Calculated properties

PbS$_{4}$Si (I$\bar{4}$) (fixed GeSiS$_{4}$ cell) was studied in HSE06, where its computed band gap equals 2.01 eV. 1T-HfS2 (P-3m1) (+3.6% shear strain between [1-100] and [11-20]) was studied in HSE06+D3(BJ), where its computed smallest direct gap equals 2.672 eV. BiHf$_{2}$NaO$_{6}$ (Imm2) was studied in SCAN+rVV10, where its formation energy equals -2.95 eV/atom. Within HSE06, AsCu$_{4}$Pd (F$\bar{4}$3m) is found to have a computed band gap of 0.00 eV. SrCa3Rh (Pm-3m) was studied in PBEsol, where its formation energy equals -0.17 eV/atom. Sn2GeSSe5 (P3m1) (+3.6% shear strain between [11-20] and [1-100]) was studied in PET-MAD-S 1.6+D3(BJ) (machine-learned potential) (remark: without LO-TO splitting), where its highest optical phonon frequency at Γ equals 331 cm⁻¹. Hf3In3Al2 (P-62m) was studied in HSE06, where its N(E) within ~0.2 eV of E$_{F}$ equals 0.479 states/eV per atom, its G$_{Hill}$ equals 62.09 GPa, its Young's modulus E in the Hill approximation equals 154.0 GPa, its C$_{11}$ equals 148.8 GPa, its C$_{12}$ equals 59.59 GPa and its C$_{13}$ equals 75.01 GPa. AlScZr2 (P4mm) was studied in PBEsol, where its Debye temperature from elastic wave velocities equals 325.4 K. MoNb$_{7}$W$_{4}$ (I4/mmm) was studied in r²SCAN, where its N(E) within ~0.4 eV of E$_{F}$ equals 0.809 states/eV per atom. CuGeRh$_{2}$ (Fm$\bar{3}$m) was studied in PET-OMat-S (machine-learned potential) (remark: without LO-TO splitting), where its highest optical phonon frequency at Γ equals 221 cm⁻¹. Within MS1, Hg3Te2Cl2 (I213) is found to have a computed smallest direct gap of 2.331 eV. Experiment gives it a smallest direct gap of 2.82 eV (295 K, absorption edge). AgAsPt (F$\bar{4}$3m) was studied in N12, where its N(E) within ~0.2 eV of E$_{F}$ equals 0.465 states/eV per atom, its mean Fermi velocity ⟨v$_{F}$⟩ equals 7.261 10⁵ m/s, its C$_{11}$ equals 126.6 GPa, its C$_{12}$ equals 118.4 GPa, its C$_{44}$ equals -13.01 GPa and its free-carrier plasma energy averaged over all directions equals 5.886 eV. Ca$_{3}$S$_{8}$SnSr$_{3}$ (R$\bar{3}$m) was studied in rev-vdW-DF2, where its cell volume per atom equals 26.5 Å³ per atom. RhSiV$_{6}$ (Pm$\bar{3}$) was studied in PBEsol, where its Poisson's ratio (Hill) equals 0.295, its longitudinal wave speed c$_{L}$ in a polycrystal equals 7.173 km/s, its aggregate shear-wave velocity V$_{S}$ equals 3.865 km/s and its Debye temperature from elastic wave velocities equals 548.2 K. Within optB86b-vdW, O$_{3}$PdSr$_{2}$ (Immm) is found to have a computed band gap of 0.22 eV. Within optB88-vdW, RbKNa2SeS (Imm2) (remark: doubtful) is found to have a m$_{h}$* (harmonic average over directions) of 1.349 mₑ. scheelite lutetium vanadate (-1% equibiaxial strain in (110)) was studied in r²SCAN, where its computed band gap equals 2.89 eV. As measured, unstrained LuVO4 (I41/amd) has a band gap of 3.8 eV (single crystal). Sr$_{2}$SiO$_{4}$ (distrontium silicate) (Fddd) was studied in r²SCAN, where its formation energy equals -3.25 eV/atom. Measurements on Sr2SiO4 (phase not stated) find a formation enthalpy of -2270.5 kJ/mol (298 K). ZnAs (Pbca) (-0.8% uniaxial strain along [010]) was studied in r²SCAN (remark: without LO-TO splitting), where its highest optical phonon frequency at Γ equals 261 cm⁻¹. rhombohedral boron monosulfide was studied in HSE06+D3(BJ), where its computed band gap equals 2.90 eV. In experiments on BS (R-3m), the band gap is 3.1 eV (rhombohedral layered r-BS, powder, 300 K, UV-visible absorption spectroscopy). Within r²SCAN, CsHgInBr6 (P312) is found to have a lowest zone-center optical phonon frequency (negative if imaginary) of 29.00 cm⁻¹, a direction-averaged optical dielectric constant of 3.135 and a n$_{avg}$ (long-wavelength limit, mean over directions) of 1.770. Within PET-OMat-S (machine-learned potential), B$_{2}$Ba$_{2}$CdO$_{6}$ (C2/m) (+3% uniaxial deformation along [010], cell otherwise fixed) is found to have a total energy per atom referenced to zero strain of 7.077 meV per atom and a uniaxial normal stress (compression negative) of 5.050 GPa. BGaP$_{2}$ (P$\bar{4}$m2) was studied in PET-OMAD-S (machine-learned potential) (remark: without LO-TO splitting), where its highest optical phonon frequency at Γ equals 661 cm⁻¹. GaRhS (Pmn2$_{1}$) (uniaxial [010] strain of +2%) was studied in HSE06, where its lattice constant a equals 2.888 Å, its b-axis lattice constant equals 5.503 Å, its c-axis length equals 6.104 Å, its mass density equals 7.008 g/cm3, its nearest-neighbor distance averaged over all atoms equals 2.335 Å and its shortest S–neighbor distance in the first coordination shell equals 2.277 Å. TiTe$_{3}$ (titanium tritelluride) (P2$_{1}$/m) was studied in vdW-DF3-opt2, where its N(E) within ~0.4 eV of E$_{F}$ equals 0.396 states/eV per atom. Al$_{3}$CuSi$_{2}$Y$_{3}$ (P$\bar{6}$2m) was studied in MS0, where its cell volume per atom equals 19.1 Å³ per atom. ordered Cs$_{0.5}$Rb$_{0.5}$CdP (P4mm) (-0.8% equibiaxial strain in (001)) was studied in r2SCAN+D4+SOC, where its cell volume per atom equals 28.3 Å³ per atom. AlCuSc$_{2}$ (P4/mmm) was studied in PBEsol, where its formation energy equals -0.38 eV/atom. Al$_{2}$BiGa$_{2}$P$_{2}$Sb (Pmm2) was studied in HSE06, where its computed smallest direct gap equals 0.630 eV, its G$_{Hill}$ equals 39.20 GPa, its Young's modulus E in the Hill approximation equals 98.02 GPa, its Poisson's ratio (Hill) equals 0.250, its longitudinal wave speed c$_{L}$ in a polycrystal equals 4.923 km/s and its aggregate shear-wave velocity V$_{S}$ equals 2.842 km/s. Within rVV10, NbSe2 (C2/m) is found to have a N(E) within ~0.4 eV of E$_{F}$ of 0.578 states/eV per atom and a maximum phonon frequency at Γ (simulation cell) of 289.2 cm⁻¹. Within PBEsol, Al$_{3}$AsSb$_{2}$ (I$\bar{4}$m2) is found to have a B$_{0}$ of 59 GPa. Within r2SCAN+D3(BJ), InB2P3 (P3m1) (remark: doubtful: it includes the strain energy of another functional's geometry) is found to have a formation energy of -0.10 eV/atom.